First-principles data

[r2SCAN+rVV10] monoclinic HfSe₂S (P2₁/m), (1 0 2̄) surface: surface energy per unit area = 0.3 J m-2
[r2SCAN+rVV10] orthorhombic Pd₄Sc₅Si₆ (Immm), (0 1 1) surface: surface energy per unit area = 1.8 J m-2
[r2SCAN+rVV10] ZrNi2Al5 (I4/mmm): formation enthalpy = -0.6 eV atom⁻¹
[HSE06, on the structure from r2SCAN+U] monoclinic NiCuO₂ (C2/m): optical permittivity ε_opt = 5.52
[r2SCAN meta-GGA] braunite Mn₇SiO₁₂: largest atomic magnetic moment = 4.09 Bohr magnetons, magnetisation μ0M = 1.62 T, energy of the lowest non-ferromagnetic order relative to the ferromagnetic state = 10 meV per magnetic atom
[r2SCAN meta-GGA] monoclinic MoBiO₄ (P2₁/c): B0 = 78 GPa
[r2SCAN meta-GGA] In2Ge2O7 (P21/c): V/N = 13 Å³ per atom [experimental value: In2Ge2O7 (C2/m): volume 12.54 Å³/atom (diffraction)]
[r2SCAN meta-GGA] cubic MgTh (Pm3̄m), (1 0 0) surface: surface energy per unit area = 1.2 J m-2